{"compound": "alpha-manganese telluride", "system": "-1% biaxial strain in the (0001) plane", "method": "DFT-PBE", "remark": "doubtful", "DOS within ~0.2 eV of E_F [states/eV per atom]": 0.079}
{"compound": "rock-salt CdS", "space_group": "Fm-3m", "method": "DFT-r2SCAN", "G_VRH [GPa]": 37.15, "Hill Young's modulus E_H [GPa]": 96.92, "C11 [GPa]": 134.7, "C12 [GPa]": 56.60, "C44 [GPa]": 35.94, "experimental value": "CdS (P63mc): shear modulus 15 GPa; CdS (hexagonal, P63mc): Young's modulus 42 GPa (293 K, polycrystal average from single-crystal data)"}
{"compound": "Co₂PtAl", "space_group": "#47", "system": "+0.8% biaxial strain in the (100) plane", "method": "DFT-PBEsol", "calculated energy gap [eV]": 0.0}
{"compound": "Cu₃Sn", "space_group": "#59", "system": "+1.6% biaxial strain in the (001) plane", "method": "DFT-PBE", "distance from Cu to its farthest first-shell neighbor [angstrom]": 2.931, "out-of-plane strain normal to (001) [%]": -2.398}
{"compound": "Ge5S4Se6", "space_group": "P-3m1", "system": "+1.2% biaxial strain in the (0001) plane", "method": "DFT (LDA)", "calculated energy gap [eV]": 0.0}
{"compound": "ordered HfGa₀.₅Al₀.₅", "space_group": "#65", "method": "DFT-PBE", "V/N [Å^3/atom]": 19}
{"compound": "MoTaTe₄", "space_group": "#187", "system": "+2% biaxial strain in the (0001) plane", "method": "DFT-r2SCAN", "calculated energy gap [eV]": 0.0}
{"compound": "Ti₃InN₄", "space_group": "#221", "method": "GFN1-xTB (tight binding)", "minimum optical phonon frequency ω_min at the Γ point (imaginary modes negative) [cm⁻¹]": 63.63}
{"compound": "cubic GeTiO₃", "method": "SCAN", "remark": "doubtful", "hole conductivity effective mass (directional harmonic mean) [m₀]": 1.450}
{"compound": "ZrTiNb4N6", "space_group": "C2", "system": "at 6 GPa", "method": "DFT-r2SCAN", "DOS within ~0.4 eV of E_F [states/eV per atom]": 0.352}
{"compound": "SnGeSi₂O₈", "space_group": "#1", "system": "-0.75% uniaxial strain along [001]", "method": "DFT-r2SCAN", "cell length a [angstrom]": 5.088, "unit cell dimension b [angstrom]": 6.949, "unit-cell edge length c [angstrom]": 6.929, "density [g/cm^3]": 2.939, "average nearest-neighbor distance [angstrom]": 1.673, "minimum distance from O to its nearest neighbors [angstrom]": 1.610}
{"compound": "HfGeSi2O8", "space_group": "I-4m2", "system": "+2% biaxial strain in the (110) plane, other dimensions held", "method": "DFT-PBEsol", "calculated energy gap [eV]": 1.1}
{"compound": "InCu₇O₄", "space_group": "#12", "system": "+3.6% biaxial strain in the (001) plane", "method": "DFT-PBE", "remark": "doubtful", "conduction-band effective mass [m₀]": 0.23}
{"compound": "Pb₃SnTi₂O₉", "space_group": "#25", "method": "DFT-HSE06", "remark": "doubtful: the step to a band edge, which was taken from another method's bands, may not hold here", "calculated smallest direct gap [eV]": 3.480}
{"compound": "InGa2Al2P5", "space_group": "Imm2", "system": "-2.4% biaxial strain in the (010) plane", "method": "DFT (LDA)", "distance from Al to its farthest first-shell neighbor [angstrom]": 2.348, "out-of-plane strain normal to (010) [%]": 1.694}
{"compound": "NbMoTe₄", "space_group": "#187", "method": "rev-vdW-DF2", "DOS within ~0.2 eV of E_F [states/eV per atom]": 0.578}
{"compound": "GeScInSe₄", "space_group": "#119", "method": "revPBE", "remark": "doubtful", "DOS within ~0.2 eV of E_F [states/eV per atom]": 0.280}
{"compound": "VSn₂S₆", "space_group": "#164", "method": "PBE+D3(BJ)", "V/N [Å^3/atom]": 21}
{"compound": "TiCrNbN₃", "space_group": "#44", "system": "at 16 GPa", "method": "DFT-PBEsol", "net magnetic moment μ [μB per atom]": 0.3}
{"compound": "InPS4", "space_group": "I-4", "method": "DFT-PBE", "E_f [eV/atom]": -0.4}
{"compound": "DyPtBi", "space_group": "F-43m", "system": "-0.5% biaxial strain in the (001) plane", "method": "PET-OMat-S (machine-learned potential)", "elastic strain energy [meV atom⁻¹]": 0.593, "mean biaxial stress (tension positive) [GPa]": -0.748}
{"compound": "wurtzite copper(I) chloride", "system": "-1.6% uniaxial strain along [1-100]", "method": "DFT-PBE", "hole conductivity effective mass (directional harmonic mean) [m₀]": 0.927, "elastic strain energy [meV atom⁻¹]": 0.488, "σ_uniaxial (tensile > 0) [GPa]": -0.494, "experimental value": "unstrained CuCl (F-43m): hole mass 1.8 m_e (single crystal)"}
{"compound": "CoCuGaSb", "space_group": "#26", "method": "DFT-PBEsol", "E_f [eV/atom]": -0.1}
{"compound": "InGa₂NAs₂", "space_group": "#156", "method": "DFT-PBE", "E_f [eV/atom]": 0.0}
{"compound": "ScHf3Al12", "space_group": "P4mm", "system": "-3% uniaxial strain along [001]", "method": "DFT-PBEsol", "DOS within ~0.4 eV of E_F [states/eV per atom]": 0.311}
{"compound": "Pb2BiNbO6", "space_group": "Pmm2", "method": "LAK", "remark": "doubtful: it includes the strain energy of another functional's geometry", "E_f [eV/atom]": -1.9}
{"compound": "LaIn2N3", "space_group": "P-3m1", "method": "r²SCAN+rVV10+SOC", "E_f [eV/atom]": -0.5}
{"compound": "CsCl-type MgY", "method": "DFT-r2SCAN", "remark": "without LO-TO splitting", "maximum zone-center phonon frequency (no LO-TO splitting) [cm⁻¹]": 230}
{"compound": "alpha-quartz SiO2", "space_group": "P3121", "method": "BKS (force field)", "V/N [Å^3/atom]": 13, "experimental value": "volume 12.54 Å³/atom (diffraction)"}
{"compound": "PdNiSi", "space_group": "F-43m", "method": "DFT-r2SCAN", "DOS within ~0.2 eV of E_F [states/eV per atom]": 0.585, "mean Fermi velocity ⟨v_F⟩ [10⁵ m/s]": 6.970}
{"compound": "GaAsP₂Se₆", "space_group": "#4", "system": "-2% biaxial strain in the (100) plane", "method": "PBE0@PBE", "calculated smallest direct gap [eV]": 1.541}
{"compound": "MgZn₅O₆", "space_group": "#156", "system": "+3% uniaxial strain along [1-100], other dimensions held", "method": "DFT-PBEsol", "hole conductivity effective mass (directional harmonic mean) [m₀]": 0.548, "elastic strain energy [meV atom⁻¹]": 6.418, "σ_uniaxial (tensile > 0) [GPa]": 5.908}